[WC] cubic tantalum(IV) carbide, -1.6% biaxial strain in the (001) plane: DOS within ~0.2 eV of EF = 0.313 states/eV per atom, Fermi velocity averaged over the Fermi surface = 9.549 10⁵ m/s
[GGA-PBE] cubic perovskite GeTiO₃: ΔEf = -2.00 eV/atom
[GGA-PBEsol] PbSiGe₂ (P3m1), -1.6% uniaxial strain along [1-100]: average strain perpendicular to the loading direction = 0.413 %
[optB86b-vdW+U] zincochromite (zinc chromite), +2.4% biaxial strain in the (001) plane, other dimensions held (remark: not the ground state): computed band-gap energy = 2.71 eV
[LDA] Sr₂HfSnO₆ (P4/m), +1% biaxial strain in the (001) plane: computed minimum direct band gap = 3.820 eV
[r²SCAN] YScIn₂N₄ (R3̄m): lowest Γ-point phonon frequency excluding acoustic modes (imaginary reported as negative) = 86.99 1/cm, average electronic part of the relative permittivity = 8.044, directionally averaged long-wavelength refractive index = 2.836, extraordinary minus ordinary refractive index = -0.089
[HSE06@PBE] ordered Na₀.₅Li₀.₅IrO₂ (P2/m), -1.2% biaxial strain in the (010) plane: computed band-gap energy = 2.92 eV
[vdW-DF] ordered Hf₀.₅Ti₀.₅S₂ (P4̄m2): ΔEf = -1.44 eV/atom
[GGA-PBE] half-Heusler titanium nickel stannide, +2.25% biaxial strain in the (001) plane, other dimensions held: computed band-gap energy = 0.35 eV
[GGA-PBEsol] MnCoSn₂ (P6/mmm): atomic volume = 17.1 Å³/atom
[GGA-PBEsol] PbAl₂HfO₆ (I4̄2m): hole conductivity effective mass (directional harmonic mean) = 0.733 mₑ
[GGA-PBEsol] TiCo2NiSi2 (Pmn21): atomic volume = 11.8 Å³/atom
[GGA-PBE] NbMo₂ (I4/mmm): ΔEf = -0.11 eV/atom
[PBE+D3(BJ)] AgSe₃ (P4/mmm): ΔEf = 0.12 eV/atom
[GGA-PBEsol] wurtzite aluminium antimonide, +4.5% shear strain between [1-100] and [0001] (remark: doubtful): static εr = 13.1; vs expt.: unstrained AlSb (F-43m): static permittivity 11 (300 K)
[GGA-PBEsol] Ba₃BPO₃ (P6₃/mmc): static εr = 16.1
[PET-OMat-S (machine-learned potential)] indium monobismuthide (P6₃/mmc): atomic volume = 32.0 Å³/atom; vs expt.: InBi (P4/nmm): volume 29.88 Å³/atom (diffraction)
[r²SCAN] B2 TaRu (remark: doubtful: the cell is unstable against strain in DFT): elastic modulus C11 = 106.1 GPa, elastic modulus C12 = 351.1 GPa, elastic modulus C44 = 87.77 GPa
[GFN1-xTB (tight binding)] MoSSe, sheet, +2.4% uniaxial strain along a shortest lattice vector (remark: without LO-TO splitting): highest-frequency Γ mode without LO–TO splitting = 372 1/cm
[GGA-PBEsol] CsCl-type rubidium chloride, +2.4% biaxial strain in the (110) plane: strain energy Es = 3.296 meV per atom, average in-plane stress (tensile positive) = 0.769 GPa
[GGA-PBE] ordered In₀.₅Ga₁.₅NAs (Pm), +1% uniaxial strain along [010]: atomic volume = 18.6 Å³/atom
[GFN1-xTB (tight binding)] titanium(IV) oxide(B) (C2/m), -1.5% biaxial strain in the (001) plane (remark: doubtful): hole conductivity effective mass (directional harmonic mean) = 3.147 mₑ; vs expt.: unstrained TiO2 (anatase, I41/amd): hole mass 0.8 m_e
[PET-OMAD-S+D3(BJ) (machine-learned potential)] AgInPCl (P3m1): atomic volume = 24.9 Å³/atom
[CHGNet 0.3.0 (machine-learned potential)] Tl₂SnF₆ (P3̄m1), on the lattice of Cs2SnF6: elastic modulus C11 = 19.29 GPa, elastic modulus C12 = 6.38 GPa, elastic modulus C13 = 5.56 GPa, elastic modulus C33 = 18.55 GPa, elastic modulus C44 = -1.86 GPa